niobium phosphide (space group I41md, no. 109) (-3% uniaxial strain parallel to [110]) was studied in WC (remark: without LO-TO splitting), where its highest optical phonon frequency at Γ equals 403 cm^-1. Measurements on unstrained NbP (I41md) find a highest zone-centre phonon of 391 cm⁻¹ (single crystal, Raman at room temperature). cubic barium chloride was studied in GLLB-SC, where its calculated direct gap E_g,dir equals 9.706 eV.